DFT results

A selenium atom occupying a tellurium lattice site (next to 4 Ba and 2 La) in BaLaTe2 (#123) (1 in every 16 substituted) was studied in r2SCAN+SOC, where its energy of substitution equals -0.61 eV.
Within LDA, Ir3Rh (#221) (remark: doubtful) is found to have a mean magnitude of the group velocity on the Fermi surface of 5.676 10⁵ m/s.
A neutral vacant antimony site in Ga4PAs2Sb (#38) (cell size N_atoms = 32) was studied in r2SCAN+D3(BJ) (remark: doubtful: the result may have an error that comes from the set-up or the analysis), where its highest spin magnetic moment among all atomic sites equals 0.095 μB.
Within r²SCAN, the (100) surface of AuPb3 (#121) (9.0 Å thin film) (remark: doubtful: it includes the strain energy of another functional's geometry) is found to have a specific surface energy of 0.50 J m-2.
Within HSE, SnTiO3 (#2) is found to have a theoretical widest gap in the density of states around EF of 1.893 eV and a theoretical ε(lowest unoccupied) − ε(highest occupied) of 1.893 eV. Experiment gives SnTiO3 (R-3) a band gap of 1.82 eV (powder, diffuse reflectance).
Within r²SCAN, a tantalum atom occupying a vanadium lattice site in ZrV4Mo (#216) (1 in every 16 substituted) is found to have an electronic density of states near the Fermi level (within about 0.4 eV) of 1.233 states/eV per atom.
Within r²SCAN, the (110) surface of MgAgSn (#139) (4.5 Å thin film) is found to have an electronic density of states near the Fermi level (within about 0.2 eV) of 0.244 states/eV per atom.
Within B3PW91, a magnesium atom occupying a tin lattice site in chalcopyrite ZnSnP2 (#122) (1 in every 10 substituted) (remark: doubtful: the k-mesh, or the interpolation on it, may be too coarse) is found to have a theoretical widest gap in the density of states around EF of 1.311 eV, a net spin magnetization integrated over the cell of 2 μB and a highest spin magnetic moment among all atomic sites of 0.086 μB. Experimentally, ZnSnP2 (chalcopyrite, I-42d) has a band gap of 1.45 eV (300 K, direct, undoped).
Within r2SCAN+D4, the (010) surface of Ca2GaSi (#38) (8.8 Å thin film) is found to have a WF of 3.27 eV.
Within HSE, a selenium atom occupying an oxygen lattice site in zircon-type ScVO4 (#141) (1 in every 24 substituted) is found to have a theoretical widest gap in the density of states around EF of 2.893 eV and a theoretical ε(lowest unoccupied) − ε(highest occupied) of 2.893 eV. As measured, undoped ScVO4 (I41/amd) has an optical gap of 3.49 eV (77 K, lowest band of the luminescence excitation spectrum).
Within HSE, Pd3TeS2 (#155) is found to have a formation enthalpy of -0.25 eV/atom.
Within r²SCAN, a neutral vacant platinum site (next to 4 Mg, 4 Pt and 4 Zr) in Mg2ZrPt3 (#123) (cell size N_atoms = 24) is found to have an electronic density of states near the Fermi level (within about 0.4 eV) of 0.503 states/eV per atom.
Within r²SCAN, Sr4Ag4TeS3Br4 (#107) is found to have an effective mass of electrons of 0.27 m₀.
Al5P4Sb (I-4) was studied in GGA-PBEsol, where its hole effective mass mh* harmonically averaged over directions equals 0.328 m₀, its Voigt–Reuss–Hill shear modulus equals 41.58 GPa, its polycrystalline Young's modulus (Hill) equals 106.0 GPa, its C11 equals 125.3 GPa and its C12 equals 50.49 GPa.
The (100) surface of Li2SrSnSe4 (#121) (7.0 Å thin film) was studied in r²SCAN, where its CBM depth below vacuum equals 3.94 eV.
Within HSEsol, a silver atom occupying a calcium lattice site in Ca2Cu3O5 (#65) (1 in every 8 substituted) is found to have an electronic density of states near the Fermi level (within about 0.4 eV) of 0.205 states/eV per atom.